Relaxed structures from a DFT study of Na on Bi's site in Bi2Te3 (R-3m)

They can include metastable forms and reference structures, such as a clean host or a free molecule. Learned potentials proposed many of the starting structures, and made any amorphous part.

A periodic cell (Bi19NaTe30, charge -2), relaxed in r2SCAN+rVV10:
50
Lattice="-10.9873 3.8061 0 -2.1975 6.3435 -10.4599 -2.1975 -8.8809 -10.4599" pbc="T T T"
Bi -13.194 -0.019 -18.89
Bi -8.79 0.049 -18.854
Te -11.023 -1.329 -17.154
Te -13.205 2.492 -17.167
Te -8.831 2.462 -17.156
Te -6.613 -1.294 -17.133
Te -13.174 -2.489 -14.263
Te -8.773 -2.491 -14.27
Te -4.372 -2.482 -14.261
Te -6.561 1.314 -14.293
Te -11.002 1.292 -14.227
Te -13.133 5.094 -14.222
Bi -10.99 -3.78 -12.527
Bi -6.566 -3.776 -12.492
Bi -13.162 0.022 -12.494
Bi -8.751 0.015 -12.512
Bi -4.387 0.011 -12.498
Bi -6.603 3.836 -12.524
Bi -13.203 7.633 -12.525
Bi -11.004 3.802 -12.446
Te -8.793 -5.059 -10.479
Te -4.42 -5.049 -10.474
Te -10.982 -1.26 -10.487
Te -6.589 -1.245 -10.491
Te -8.768 2.526 -10.464
Te -4.394 2.542 -10.457
Te -13.169 2.567 -10.473
Te -6.607 6.325 -10.487
Te -10.991 6.354 -10.483
Bi -2.184 -6.292 -8.387
Bi -8.724 -2.585 -8.394
Na -4.388 -2.553 -8.433
Bi -11.028 1.202 -8.372
Bi -2.272 1.206 -8.351
Bi -8.821 5.037 -8.439
Bi -4.402 5.079 -8.427
Bi -6.544 1.218 -8.348
Te -2.177 -3.883 -6.672
Te -11.022 3.738 -6.652
Te -6.626 3.784 -6.676
Te -2.217 3.795 -6.679
Te -8.787 -0.065 -6.647
Te -4.41 -0.02 -6.629
Te -6.578 -1.219 -3.804
Te -2.191 -1.217 -3.821
Te -8.773 2.582 -3.814
Te -4.375 2.614 -3.804
Bi -6.595 1.272 -2.067
Bi -2.207 1.343 -2.038
Te -0.011 -0.002 -0.036

A periodic cell (Bi19NaTe30), relaxed in r2SCAN+rVV10:
50
Lattice="-10.9873 3.8061 0 -2.1975 6.3435 -10.4599 -2.1975 -8.8809 -10.4599" pbc="T T T"
Bi -8.693 -0.057 -18.922
Bi -13.179 0.015 -18.859
Te -6.68 -1.476 -17.113
Te -10.955 -1.241 -17.117
Te -13.208 2.534 -17.12
Te -13.132 -2.503 -14.283
Te -4.38 -2.484 -14.278
Te -10.919 1.348 -14.29
Te -13.232 5.141 -14.277
Te -8.79 -2.515 -14.225
Te -6.644 1.185 -14.101
Bi -13.18 0.078 -12.642
Bi -6.557 3.856 -12.561
Bi -10.984 -3.837 -12.507
Bi -6.58 -3.809 -12.479
Bi -4.39 0.01 -12.456
Bi -10.972 3.866 -12.543
Bi -13.208 7.615 -12.505
Bi -8.838 -0.041 -12.431
Te -8.76 -5.071 -10.453
Te -4.356 -5.064 -10.513
Te -6.651 -1.237 -10.495
Te -4.418 2.513 -10.479
Te -13.069 2.59 -10.54
Te -6.605 6.306 -10.47
Te -10.963 6.376 -10.47
Te -8.871 2.537 -10.381
Te -2.224 6.335 -10.429
Te -11.028 -1.334 -10.291
Na -4.342 -2.252 -8.797
Bi -8.835 -2.443 -8.515
Bi -10.989 1.376 -8.495
Bi -2.244 1.251 -8.355
Bi -4.406 4.968 -8.405
Bi -8.804 5.113 -8.371
Bi -2.331 -6.455 -8.345
Bi -6.534 1.231 -8.293
Te -5.857 -3.962 -6.706
Te -8.839 -0.024 -6.676
Te -3.003 -3.99 -6.578
Te -4.374 0.007 -6.635
Te -11.028 3.779 -6.642
Te -6.638 3.768 -6.626
Te -2.192 3.786 -6.647
Te -6.538 -1.191 -3.853
Te -2.179 -1.245 -3.819
Te -8.784 2.575 -3.799
Te -4.357 2.61 -3.808
Bi -6.588 1.273 -2.057
Bi -2.183 1.381 -2.056

A periodic cell (Bi37NaTe57, charge -2), relaxed in r2SCAN+rVV10:
95
Lattice="-4.3949 10.1496 -10.4599 -15.3822 3.8061 0 -4.3949 12.687 10.4599" pbc="T T T"
Te -4.395 10.144 -10.452
Bi -17.593 12.682 -8.427
Bi -13.186 12.693 -8.433
Bi -8.802 12.709 -8.435
Te -4.397 7.603 -6.726
Te -15.377 11.42 -6.73
Te -10.982 11.43 -6.732
Te -6.598 11.422 -6.735
Te -17.582 15.224 -6.735
Te -13.187 15.211 -6.742
Te -8.783 15.241 -6.713
Te -10.983 6.358 -3.71
Te -6.586 6.36 -3.707
Te -17.578 10.169 -3.706
Te -13.185 10.171 -3.71
Te -8.783 10.168 -3.714
Te -4.385 10.17 -3.706
Te -15.383 13.976 -3.691
Te -10.984 13.974 -3.72
Te -6.579 13.972 -3.708
Te -17.571 17.768 -3.684
Te -13.194 17.767 -3.738
Te -8.776 17.772 -3.718
Bi -13.181 5.082 -2.026
Bi -8.765 5.087 -2.015
Bi -4.378 5.135 -1.978
Bi -15.374 8.888 -2.014
Bi -10.966 8.908 -2.017
Bi -6.559 8.91 -1.991
Bi -17.56 12.707 -1.99
Bi -13.144 12.711 -2.006
Bi -8.74 12.687 -1.987
Bi -19.756 16.497 -1.986
Bi -15.388 16.486 -1.959
Bi -10.991 16.49 -2.021
Bi -6.584 16.497 -2.008
Bi -17.557 20.307 -1.995
Bi -13.182 20.275 -2.023
Bi -8.796 20.303 -2.023
Te -10.991 3.803 0.001
Te -6.595 3.808 0.001
Te -2.196 3.812 0.005
Te -13.184 7.61 -0.003
Te -8.786 7.612 0.002
Te -4.396 7.616 -0.008
Te -15.378 11.428 0.006
Te -10.975 11.415 -0.002
Te -6.601 11.424 -0.017
Te -17.574 15.226 0.012
Te -13.153 15.222 0.019
Te -8.785 15.235 0.003
Te -19.772 19.031 0.026
Te -15.361 19.046 0.029
Te -10.985 19.033 0.018
Te -21.972 22.84 0.014
Te -17.577 22.833 0.019
Te -13.178 22.84 0.014
Bi -15.397 6.347 2.024
Bi -10.987 6.339 2.029
Bi -13.179 10.143 2.022
Na -4.393 10.143 1.977
Bi -10.971 13.924 2.03
Bi -13.22 17.725 2.033
Bi -8.803 17.735 2.036
Bi -19.787 21.556 2.046
Bi -15.401 21.555 2.04
Bi -11.007 21.554 2.034
Bi -6.589 6.426 2.091
Bi -8.717 10.107 2.089
Bi -17.583 10.226 2.082
Bi -15.452 13.894 2.091
Bi -6.536 13.903 2.097
Bi -17.662 17.709 2.105
Te -15.369 8.87 3.717
Te -10.992 8.873 3.714
Te -13.157 12.668 3.726
Te -10.981 16.462 3.734
Te -6.596 16.488 3.741
Te -17.573 20.305 3.745
Te -13.187 20.277 3.733
Te -6.606 8.861 3.771
Te -17.556 12.665 3.756
Te -8.766 12.657 3.757
Te -19.777 16.498 3.761
Te -15.392 16.464 3.753
Te -17.579 15.224 6.742
Te -13.177 15.228 6.75
Te -8.788 15.239 6.749
Te -19.779 19.053 6.745
Te -15.36 11.409 6.764
Te -10.984 11.421 6.757
Te -6.587 11.435 6.751
Bi -15.37 13.952 8.442
Bi -10.956 13.982 8.453
Bi -6.596 13.987 8.451

A periodic cell (Bi37NaTe57, charge -2), relaxed in r2SCAN+rVV10:
95
Lattice="-4.3949 10.1496 -10.4599 -15.3822 3.8061 0 -4.3949 12.687 10.4599" pbc="T T T"
Te -4.391 10.144 -10.454
Bi -17.587 12.687 -8.412
Bi -13.181 12.702 -8.409
Bi -8.792 12.713 -8.419
Te -4.401 7.61 -6.694
Te -15.383 11.43 -6.687
Te -10.984 11.436 -6.695
Te -6.598 11.43 -6.697
Te -17.587 15.228 -6.697
Te -13.195 15.227 -6.691
Te -8.789 15.251 -6.674
Te -10.979 6.347 -3.752
Te -10.982 13.961 -3.753
Te -8.78 17.76 -3.761
Te -6.582 6.352 -3.743
Te -17.577 10.167 -3.739
Te -13.18 10.161 -3.749
Te -8.776 10.157 -3.746
Te -4.385 10.159 -3.738
Te -15.384 13.966 -3.73
Te -6.573 13.954 -3.741
Te -17.57 17.755 -3.726
Te -13.199 17.751 -3.734
Bi -13.187 5.077 -2.046
Bi -8.772 5.082 -2.032
Bi -4.385 5.133 -1.989
Bi -15.38 8.885 -2.029
Bi -10.972 8.899 -2.034
Bi -6.566 8.901 -2
Bi -17.567 12.707 -1.996
Bi -13.153 12.7 -2.023
Bi -8.741 12.677 -1.993
Bi -19.759 16.487 -1.993
Bi -15.395 16.478 -1.979
Bi -10.998 16.475 -2.031
Bi -6.593 16.492 -2.034
Bi -17.568 20.298 -2.017
Bi -13.195 20.269 -2.036
Bi -8.804 20.294 -2.048
Te -10.989 3.804 0.003
Te -6.595 3.802 -0.001
Te -2.194 3.805 0.001
Te -13.183 7.612 0.001
Te -8.79 7.609 0.003
Te -4.397 7.611 -0.008
Te -15.378 11.429 0.013
Te -10.985 11.42 -0.004
Te -6.601 11.423 -0.01
Te -17.575 15.226 0.01
Te -13.161 15.225 0.015
Te -8.783 15.234 0.001
Te -19.774 19.032 0.027
Te -15.363 19.039 0.025
Te -10.985 19.033 0.016
Te -21.969 22.838 0.01
Te -17.576 22.835 0.019
Te -13.176 22.847 0.013
Bi -15.39 6.353 2.043
Na -4.386 10.152 1.982
Bi -10.967 13.936 2.046
Bi -13.212 17.736 2.047
Bi -8.795 17.743 2.046
Bi -10.998 21.56 2.046
Bi -10.982 6.345 2.052
Bi -6.586 6.428 2.109
Bi -13.17 10.148 2.05
Bi -8.715 10.112 2.109
Bi -17.575 10.231 2.104
Bi -15.443 13.908 2.107
Bi -6.53 13.915 2.113
Bi -17.65 17.718 2.114
Bi -19.781 21.568 2.061
Bi -15.39 21.561 2.052
Te -15.372 8.877 3.762
Te -10.991 8.877 3.767
Te -6.602 8.875 3.777
Te -17.552 12.677 3.791
Te -13.157 12.682 3.766
Te -8.771 12.668 3.79
Te -19.776 16.512 3.789
Te -15.395 16.478 3.791
Te -10.984 16.479 3.767
Te -6.602 16.5 3.775
Te -17.574 20.316 3.777
Te -13.187 20.292 3.772
Te -15.355 11.404 6.717
Te -10.983 11.41 6.717
Te -6.587 11.411 6.703
Te -17.576 15.217 6.697
Te -13.172 15.219 6.711
Te -8.784 15.23 6.713
Te -19.775 19.051 6.709
Bi -15.375 13.948 8.42
Bi -10.961 13.978 8.436
Bi -6.601 13.974 8.425

A periodic cell (Bi19NaTe30, charge -2), relaxed in HSE06:
50
Lattice="-10.9873 3.8061 0 -2.1975 6.3435 -10.4599 -2.1975 -8.8809 -10.4599" pbc="T T T"
Bi -13.196 -0.02 -18.893
Bi -8.792 0.047 -18.858
Te -11.025 -1.327 -17.188
Te -6.614 -1.285 -17.16
Te -8.85 2.449 -17.18
Te -13.205 2.489 -17.198
Te -6.564 1.311 -14.26
Te -13.175 -2.487 -14.23
Te -8.769 -2.488 -14.233
Te -4.37 -2.485 -14.225
Te -11.003 1.293 -14.194
Te -13.14 5.102 -14.192
Te -8.765 5.131 -14.231
Bi -10.989 -3.779 -12.524
Bi -6.566 -3.782 -12.488
Bi -13.159 0.023 -12.488
Bi -8.754 0.021 -12.505
Bi -4.387 0.012 -12.495
Bi -6.604 3.838 -12.518
Bi -13.211 7.641 -12.521
Bi -11.005 3.806 -12.447
Te -8.795 -5.06 -10.479
Te -4.423 -5.064 -10.479
Te -10.985 -1.261 -10.49
Te -6.597 -1.245 -10.497
Te -8.77 2.533 -10.469
Te -4.395 2.543 -10.458
Te -13.161 2.574 -10.48
Te -6.607 6.323 -10.49
Te -10.986 6.355 -10.487
Bi -2.18 -6.294 -8.39
Bi -8.723 -2.589 -8.398
Na -4.388 -2.553 -8.438
Bi -11.024 1.199 -8.379
Bi -6.541 1.216 -8.353
Bi -2.273 1.208 -8.361
Bi -8.819 5.033 -8.441
Bi -4.4 5.08 -8.431
Te -2.151 -3.893 -6.695
Te -8.78 -0.067 -6.677
Te -11.027 3.736 -6.684
Te -6.621 3.782 -6.702
Te -2.219 3.794 -6.708
Te -4.405 0.014 -6.645
Te -2.198 -1.222 -3.8
Te -8.778 2.582 -3.785
Te -4.374 2.604 -3.78
Bi -6.597 1.275 -2.062
Bi -2.208 1.337 -2.035
Te -0.009 -0.006 -0.037

A periodic cell (Bi19NaTe30, charge -1, net moment 1 μB), relaxed in HSE06:
50
Lattice="-10.9873 3.8061 0 -2.1975 6.3435 -10.4599 -2.1975 -8.8809 -10.4599" pbc="T T T"
Bi -13.179 -0.024 -18.89
Bi -8.772 0.04 -18.858
Te -11.011 -1.322 -17.178
Te -6.594 -1.287 -17.155
Te -8.832 2.45 -17.172
Te -13.177 2.486 -17.177
Te -6.58 1.306 -14.275
Te -13.186 -2.495 -14.245
Te -8.785 -2.499 -14.245
Te -4.383 -2.487 -14.236
Te -11.01 1.288 -14.216
Te -13.156 5.101 -14.216
Te -8.788 5.128 -14.236
Bi -11.004 -3.781 -12.525
Bi -6.576 -3.784 -12.494
Bi -13.167 0.016 -12.502
Bi -8.759 0.006 -12.512
Bi -4.399 0.011 -12.508
Bi -11.025 3.801 -12.455
Bi -6.622 3.832 -12.523
Bi -13.223 7.637 -12.525
Te -8.79 -5.056 -10.476
Te -4.41 -5.062 -10.475
Te -10.985 -1.259 -10.488
Te -6.603 -1.232 -10.498
Te -8.781 2.535 -10.47
Te -4.398 2.544 -10.457
Te -13.17 2.572 -10.482
Te -10.992 6.347 -10.488
Te -6.61 6.32 -10.492
Bi -2.152 -6.305 -8.374
Bi -8.705 -2.584 -8.394
Na -4.379 -2.551 -8.431
Bi -11.013 1.205 -8.38
Bi -2.262 1.215 -8.35
Bi -8.812 5.04 -8.435
Bi -4.388 5.076 -8.428
Bi -6.529 1.229 -8.342
Te -2.129 -3.896 -6.673
Te -8.769 -0.057 -6.674
Te -11.015 3.738 -6.677
Te -6.614 3.791 -6.695
Te -2.204 3.802 -6.7
Te -4.396 0.017 -6.638
Te -2.213 -1.219 -3.799
Te -8.792 2.579 -3.788
Te -4.391 2.606 -3.783
Bi -6.611 1.275 -2.059
Bi -2.222 1.348 -2.034
Te -0.012 -0.001 -0.032

A periodic cell (Bi19NaTe30), relaxed in HSE06:
50
Lattice="-10.9873 3.8061 0 -2.1975 6.3435 -10.4599 -2.1975 -8.8809 -10.4599" pbc="T T T"
Bi -8.681 -0.063 -18.926
Bi -13.182 0.009 -18.863
Te -10.949 -1.242 -17.151
Te -13.226 2.524 -17.152
Te -6.674 -1.456 -17.131
Te -13.134 -2.505 -14.252
Te -8.789 -2.515 -14.192
Te -4.369 -2.492 -14.249
Te -10.944 1.337 -14.238
Te -13.217 5.144 -14.219
Te -6.652 1.196 -14.084
Bi -13.19 0.072 -12.634
Bi -6.558 3.86 -12.554
Bi -10.984 -3.842 -12.505
Bi -6.578 -3.814 -12.475
Bi -4.403 0.017 -12.46
Bi -10.962 3.867 -12.543
Bi -13.213 7.627 -12.498
Bi -8.832 -0.032 -12.437
Te -4.355 -5.081 -10.518
Te -6.664 -1.236 -10.501
Te -4.415 2.515 -10.477
Te -13.062 2.594 -10.548
Te -6.607 6.306 -10.472
Te -10.963 6.374 -10.474
Te -8.758 -5.07 -10.448
Te -8.879 2.539 -10.385
Te -2.223 6.333 -10.43
Te -11.024 -1.333 -10.293
Na -4.345 -2.254 -8.808
Bi -8.873 -2.426 -8.535
Bi -10.954 1.401 -8.522
Bi -2.335 -6.466 -8.358
Bi -2.247 1.247 -8.357
Bi -4.404 4.982 -8.402
Bi -8.798 5.112 -8.374
Bi -6.532 1.234 -8.303
Te -5.819 -4.005 -6.717
Te -8.827 -0.018 -6.707
Te -11.025 3.784 -6.674
Te -6.633 3.766 -6.654
Te -2.198 3.78 -6.675
Te -3.019 -4.034 -6.612
Te -4.384 0.036 -6.649
Te -6.523 -1.175 -3.817
Te -2.195 -1.247 -3.777
Te -8.789 2.576 -3.773
Te -4.353 2.601 -3.783
Bi -6.591 1.279 -2.05
Bi -2.183 1.386 -2.047

A periodic cell (Bi19NaTe30, charge -2), relaxed in DD-RSH-CAM:
50
Lattice="-10.9873 3.8061 0 -2.1975 6.3435 -10.4599 -2.1975 -8.8809 -10.4599" pbc="T T T"
Bi -13.196 -0.021 -18.883
Bi -8.791 0.045 -18.849
Te -11.024 -1.331 -17.16
Te -8.841 2.45 -17.158
Te -13.207 2.487 -17.173
Te -6.617 -1.29 -17.13
Te -13.173 -2.486 -14.259
Te -8.764 -2.483 -14.262
Te -4.369 -2.482 -14.255
Te -6.56 1.316 -14.291
Te -10.999 1.295 -14.221
Te -13.134 5.104 -14.216
Bi -10.987 -3.779 -12.535
Bi -6.565 -3.785 -12.499
Bi -13.158 0.023 -12.5
Bi -8.754 0.022 -12.516
Bi -4.386 0.012 -12.506
Bi -11.001 3.805 -12.455
Bi -6.602 3.837 -12.528
Bi -13.21 7.641 -12.532
Te -8.795 -5.059 -10.477
Te -4.421 -5.056 -10.476
Te -10.983 -1.261 -10.489
Te -6.594 -1.247 -10.498
Te -8.769 2.531 -10.464
Te -4.396 2.541 -10.457
Te -13.164 2.572 -10.479
Te -6.607 6.325 -10.489
Te -10.989 6.354 -10.485
Bi -2.185 -6.294 -8.38
Bi -8.723 -2.586 -8.388
Na -4.389 -2.551 -8.434
Bi -11.027 1.201 -8.368
Bi -8.82 5.034 -8.43
Bi -4.403 5.08 -8.42
Bi -6.543 1.214 -8.341
Bi -2.274 1.206 -8.348
Te -2.167 -3.89 -6.67
Te -11.028 3.733 -6.654
Te -6.624 3.777 -6.673
Te -2.221 3.791 -6.68
Te -8.785 -0.07 -6.647
Te -4.408 -0.005 -6.619
Te -6.568 -1.209 -3.796
Te -2.2 -1.216 -3.829
Te -8.776 2.586 -3.814
Te -4.372 2.605 -3.811
Bi -6.595 1.277 -2.072
Bi -2.206 1.338 -2.045
Te -0.009 -0.004 -0.036

A periodic cell (Bi19NaTe30, charge -1, net moment 1 μB), relaxed in DD-RSH-CAM:
50
Lattice="-10.9873 3.8061 0 -2.1975 6.3435 -10.4599 -2.1975 -8.8809 -10.4599" pbc="T T T"
Bi -13.181 -0.024 -18.879
Bi -8.772 0.039 -18.85
Te -11.011 -1.325 -17.15
Te -13.179 2.482 -17.153
Te -6.597 -1.292 -17.125
Te -8.821 2.451 -17.149
Te -13.183 -2.493 -14.272
Te -8.779 -2.494 -14.272
Te -4.38 -2.485 -14.265
Te -6.576 1.31 -14.305
Te -11.004 1.292 -14.242
Te -13.151 5.105 -14.241
Bi -11.001 -3.781 -12.536
Bi -6.575 -3.787 -12.505
Bi -13.165 0.016 -12.514
Bi -8.758 0.007 -12.523
Bi -4.397 0.012 -12.519
Bi -11.021 3.8 -12.464
Bi -6.62 3.831 -12.533
Bi -13.221 7.637 -12.535
Te -8.791 -5.055 -10.475
Te -4.408 -5.054 -10.474
Te -10.983 -1.26 -10.486
Te -6.6 -1.233 -10.5
Te -8.78 2.534 -10.466
Te -4.399 2.542 -10.456
Te -13.174 2.57 -10.481
Te -10.994 6.346 -10.486
Te -6.609 6.321 -10.49
Bi -2.157 -6.305 -8.364
Bi -8.705 -2.581 -8.385
Na -4.381 -2.549 -8.427
Bi -11.018 1.207 -8.37
Bi -8.814 5.041 -8.425
Bi -4.391 5.076 -8.418
Bi -6.532 1.228 -8.331
Bi -2.264 1.214 -8.338
Te -6.618 3.786 -6.666
Te -2.208 3.799 -6.673
Te -2.147 -3.894 -6.648
Te -8.775 -0.06 -6.644
Te -4.401 -0.003 -6.611
Te -11.017 3.735 -6.647
Te -6.59 -1.211 -3.801
Te -2.213 -1.212 -3.827
Te -8.789 2.583 -3.816
Te -4.388 2.605 -3.816
Bi -6.609 1.277 -2.068
Bi -2.22 1.349 -2.044
Te -0.012 0.001 -0.031

A periodic cell (Bi19NaTe30), relaxed in DD-RSH-CAM:
50
Lattice="-10.9873 3.8061 0 -2.1975 6.3435 -10.4599 -2.1975 -8.8809 -10.4599" pbc="T T T"
Bi -8.689 -0.062 -18.92
Bi -13.181 0.009 -18.852
Te -6.677 -1.455 -17.109
Te -10.95 -1.245 -17.121
Te -13.219 2.522 -17.123
Te -13.132 -2.502 -14.284
Te -4.369 -2.488 -14.278
Te -10.936 1.344 -14.27
Te -8.787 -2.509 -14.219
Te -13.219 5.147 -14.248
Te -6.646 1.189 -14.098
Bi -13.185 0.07 -12.647
Bi -10.958 3.866 -12.553
Bi -6.56 3.857 -12.563
Bi -10.983 -3.837 -12.514
Bi -6.577 -3.814 -12.487
Bi -4.396 0.012 -12.465
Bi -13.212 7.627 -12.511
Bi -8.839 -0.033 -12.44
Te -8.761 -5.071 -10.451
Te -4.355 -5.07 -10.515
Te -6.66 -1.236 -10.503
Te -4.415 2.516 -10.476
Te -13.063 2.593 -10.55
Te -6.606 6.308 -10.47
Te -10.966 6.373 -10.472
Te -8.877 2.539 -10.38
Te -2.223 6.335 -10.429
Te -11.026 -1.336 -10.291
Na -4.343 -2.248 -8.803
Bi -8.851 -2.438 -8.515
Bi -10.978 1.384 -8.502
Bi -4.407 4.982 -8.393
Bi -8.801 5.11 -8.364
Bi -2.33 -6.46 -8.346
Bi -6.536 1.231 -8.292
Bi -2.248 1.244 -8.346
Te -5.834 -3.989 -6.711
Te -8.835 -0.024 -6.681
Te -3.014 -4.018 -6.585
Te -4.385 0.018 -6.623
Te -11.027 3.775 -6.647
Te -6.636 3.761 -6.625
Te -2.201 3.777 -6.647
Te -6.525 -1.17 -3.845
Te -2.19 -1.238 -3.81
Te -8.785 2.581 -3.799
Te -4.35 2.601 -3.813
Bi -6.589 1.281 -2.06
Bi -2.181 1.384 -2.059
